First-principles data

Within r²SCAN+rVV10, MgHg₂CdS₄ (I-42m) is found to have a K0 of 62 GPa.
Within r²SCAN, Ba2SrAg3Cu3Si3Te12 (P1) is found to have a K0 of 37 GPa.
Within r²SCAN, Zn₄B₆O₁₃ (I-43m) is found to have a K0 of 201 GPa. Experimentally, it has a bulk modulus of 196 GPa (from ultrasonic elastic constants).
Y₃Te₄ (Pm-3m) was studied in r²SCAN+rVV10, where its K0 equals 59 GPa.
Within GGA-PBEsol, LaZnSi (P-6m2) is found to have a K0 of 81 GPa.
Within r²SCAN, TaMoB₂ (Amm2) is found to have a K0 of 312 GPa.
zirconium diselenide (R-3m) was studied in r²SCAN+D4, where its K0 equals 29 GPa.
Within r²SCAN, LaRuOsB₂ (F222) is found to have a K0 of 187 GPa.
AgPbO2 (R-3m) was studied in r²SCAN, where its K0 equals 88 GPa.
Within r²SCAN, La₂NiRuO₆ (P2₁/c) is found to have a K0 of 168 GPa.
Sr₂TaO₄ (I4/mmm) was studied in r²SCAN, where its K0 equals 145 GPa.
LiHf2S4 (Fd-3m) was studied in r²SCAN, where its K0 equals 66 GPa.
Within r²SCAN, ZnTi₂N₃ (C2/m) is found to have a K0 of 257 GPa.
Mg2ZrS3 (P-3m1) was studied in r²SCAN+rVV10, where its K0 equals 99 GPa.
Li3InBi2 (I-42d) was studied in r²SCAN+rVV10, where its K0 equals 28 GPa.
Within r²SCAN, ZnPbP₈ (P2₁/m) is found to have a K0 of 47 GPa.
ZrTaSiBO₈ (I-4m2) was studied in r²SCAN, where its K0 equals 262 GPa.
BePt₄S₅ (P4₂/m) was studied in r²SCAN, where its K0 equals 125 GPa.
Within r²SCAN, ScIr₃Si₇ (R-3c) is found to have a K0 of 195 GPa.
MgAl4 (P-3m1) was studied in r²SCAN+rVV10, where its K0 equals 75 GPa.
cesium platinum iodide (Fm-3m) was studied in r²SCAN+rVV10, where its K0 equals 15 GPa.
Within r²SCAN, D019 WIr3 (P63/mmc) is found to have a K0 of 382 GPa.
LiAgAl₂S₄ (I-4) was studied in r²SCAN, where its K0 equals 58 GPa.
Li₂CoFeO₄ (R-3m) was studied in r²SCAN+U, where its K0 equals 147 GPa.
CuGa2 (Fm-3m) was studied in r²SCAN, where its K0 equals 91 GPa.
Within r²SCAN, In₃GaS₄ (Pm) is found to have a K0 of 27 GPa.
Within r²SCAN+rVV10, Ba₂AuAs (Fm-3m) is found to have a K0 of 42 GPa.
Within r²SCAN+U, Lu2Bi2Ti3O12 (P21/c) is found to have a K0 of 135 GPa.
Within r²SCAN, ε-Cu₃Sn (Pmmn) is found to have a K0 of 125 GPa. As measured, it has a bulk modulus of 113.8 GPa (ultrasonic pulse-echo).
YBi₃O₆ (Ia-3) was studied in r²SCAN, where its K0 equals 129 GPa.
Within r²SCAN, Fe₃Co₄Si (Im-3m) is found to have a K0 of 210 GPa.
Within r²SCAN+rVV10, Ga₇Te₁₀ (R32) is found to have a K0 of 25 GPa.